compound; space group; case; functional; remark; computed band gap Eg [eV]; observed
Li2MgSiSe4; I-4; -; DFT (LDA); -; 2.78; -
cubic Ba2CaWO6; -; -; GW (G₀W₀@PBEsol); -; 4.42; Ba2CaWO6 (I4/m): band gap = 3.6 eV (powder, diffuse reflectance)
Hg2Zn3S5; R3m; uniaxially strained by -1% along [11-20]; DFT-HSE06; -; 1.55; -
Zn3S2Te; I-4m2; -1.5% [001] uniaxial strain, lateral dimensions fixed; DD-RSH-CAM; -; 2.56; -
HfTaCd; P4/nmm; -; LDA (VWN); -; 0.00; -
MnIrBr6; R-3; -; HISS; doubtful; 0.78; -
Zn2SnSiO6; R3; -; DFT-r2SCAN; -; 2.85; -
PdNiO2; R-3m; -; PBEsol+DMFT; -; 0.00; -
CaSc2ZrO6; R3; -; DFT-HSE06; -; 6.13; -
CaYAgS3; C2/m; -; DSH; -; 2.13; -
TaVN2; Pmm2; -; DFT-PBEsol; -; 0.00; -
MgPt2Ni; Cmmm; shear strain of +6.75% between the [010] and [100] directions; r2SCAN+SOC; -; 0.00; -